{"formula": "BaPr₄Cu₄", "sg": "No. 71", "xc": "r2SCAN+rVV10", "remark": "4f moments left out; the magnetic order is undecided", "net magnetic moment μ [μB/atom]": 0.1}
{"formula": "Ra2TiSi2O8", "sg": "P4bm", "case": "temperature: 300", "xc": "Boltzmann equation in r2SCAN", "directionally averaged lattice contribution to the thermal conductivity at 300 K (DFT, r2SCAN) [W/(m·K)]": 1.56, "lattice contribution to the thermal conductivity along the least conducting axis at 300 K, calculated by solving the BTE with the r²SCAN functional [W/(m·K)]": 0.99, "κL,max/κL,min at 300 K (r2SCAN, BTE)": 1.87, "mean fractional phonon linewidth at T = 300 K from r²SCAN Boltzmann transport calculations [%]": 3.52, "coherence fraction κC/(κP + κC) at 300 K from r2SCAN BTE calculations [%]": 31.19}
{"formula": "L10 PtCd", "xc": "r²SCAN", "density [g/cm^3]": 15.01, "decomposition energy ΔEd (compound minus competing phases) [meV per atom]": -56, "cohesive energy (E_coh) [eV/atom]": 3.77, "electronic density of states at the Fermi level N(EF) [per eV per atom]": 0.26}
{"formula": "Cs₂CdGeTe₄", "sg": "No. 70", "case": "(013) face", "xc": "r2SCAN+rVV10", "surface energy per unit area [J m-2]": 0.2}
{"formula": "ordered GeSb₀.₅As₁.₅", "sg": "No. 55", "xc": "r2SCAN+rVV10", "E_form [eV/atom]": -0.1}
{"formula": "Y₄Cr₂NbSbO₁₄", "sg": "No. 12", "xc": "r2SCAN+U, quasi-harmonic to first order", "average linear thermal expansion coefficient at 300 K (r2SCAN+U) [ppm/°C]": 10.5, "linear expansion coefficient α averaged over 300–1000 K using r2SCAN with a Hubbard U correction [ppm/°C]": 11.8, "mean Grüneisen coefficient at 300 K using Hubbard-corrected r2SCAN": 2.26, "product of volumetric thermal expansion coefficient and isothermal bulk modulus at 300 K (r2SCAN+U) [MPa/K]": 5.95}
{"formula": "disodium disilicate", "sg": "No. 4", "xc": "r²SCAN", "optical permittivity ε_opt": 2.24, "min. optical phonon freq. [1/cm]": 50, "highest zone-centre phonon wavenumber with the longitudinal-optical (LO) correction [1/cm]": 1181, "dielectric factor 1/ε∞ − 1/ε0 in the Fröhlich coupling": 0.242}
{"formula": "Pd3PtAl4", "sg": "I4/mmm", "case": "(114) surface", "xc": "r²SCAN", "surface energy per unit area [J m-2]": 1.3}
{"formula": "trifluorosulfonium tetrafluoroborate", "sg": "No. 146", "xc": "HSE06+D3", "V/N [Å³/atom]": 18, "expt.": "(SF3)(BF4) (Pnma): volume = 13.77 Å³/atom (diffraction)"}
{"formula": "Li₅Cu₄V₃S₁₂", "sg": "No. 16", "case": "temperature: 300", "xc": "HSE", "largest eigenvalue of the κl tensor at 300 K (HSE06 + BTE) [W/(m·K)]": 6.51, "average lattice thermal conductivity without isotope scattering at 300 K from the Boltzmann transport equation using HSE06 [W/(m·K)]": 3.79, "4ph share of the total scattering rate of heat-carrying phonons at 300 K (HSE06 phonon BTE) [%]": 18.2, "phonon mean free path at 50% cumulative lattice thermal conductivity at 300 K (BTE, HSE06) [nm]": 46.7, "lattice thermal conductivity κa at 300 K (Boltzmann transport, HSE06 hybrid functional) [W/(m·K)]": 1.98, "κL along b at 300 K (BTE, HSE06) [W/(m·K)]": 2.78}
{"formula": "ditungsten nitride", "sg": "No. 194", "xc": "r²SCAN", "net magnetic moment μ [μB/atom]": 0.0}
{"formula": "ZnAl2Sb2Te", "sg": "Cmc21", "case": "temperature: 300", "xc": "Boltzmann equation in PET-MAD, on a structure that the potential relaxed and DFT didn't", "relative weight of the Wigner coherence term in κ_lat at 300 K (BTE with an ML interatomic potential) [%]": 0.46, "relative contribution of four-phonon processes to the scattering of heat-carrying modes at 300 K, from the Boltzmann transport equation with a machine-learned potential [%]": 12.1, "MLIP-BTE mean free path Λ50 at 50% thermal conductivity accumulation at 300 K [nm]": 224.0, "BTE-calculated a-axis lattice thermal conductivity κL at T = 300 K using a machine learning potential (MLP) [W/(m·K)]": 13.73, "κL along b at 300 K (BTE, MLIP) [W/(m·K)]": 13.49, "phonon thermal conductivity along the c axis at 300 K from the BTE with an ML potential [W/(m·K)]": 14.92}
{"formula": "ordered Mg₀.₂₅Zn₀.₇₅Au", "sg": "No. 166", "xc": "r²SCAN", "RMS Fermi velocity vF,rms [10⁵ m/s]": 13.93, "unscreened plasma frequency along a [eV]": 8.68, "b-axis plasma frequency [eV]": 8.68, "c-axis plasma frequency [eV]": 8.06}
{"formula": "Sr2BeAl", "sg": "R3m", "case": "spin-orbit: if heavy", "xc": "r²SCAN", "lowest principal value of ρe-ph at 300 K from r2SCAN with any correction for spin-orbit interaction [μΩ-cm]": 31.59, "ρ_max/ρ_min over directions (r2SCAN, SOC-corrected where applicable)": 3.78, "phonon-limited resistivity at 77 K from the Ziman formula (r2SCAN, including any spin-orbit correction) [μΩ-cm]": 6.24, "(1/ρ)(dρ/dT) of the phonon-limited resistivity at 300 K in r2SCAN with any SOC correction [% per K]": 0.381, "electron Drude lifetime τD at T = 300 K from r2SCAN, with spin–orbit correction if any [fs]": 10.0, "plasma energy ħω_p calculated with r2SCAN, including any SOC shift [eV]": 3.42}
{"formula": "Sc₂SbTe", "sg": "No. 194", "case": "(101̄2) face", "xc": "r2SCAN+rVV10", "surface energy per unit area [J m-2]": 1.0}
{"formula": "vanadium(II) oxide", "sg": "No. 12", "xc": "r2SCAN+U", "bulk modulus B [GPa]": 172}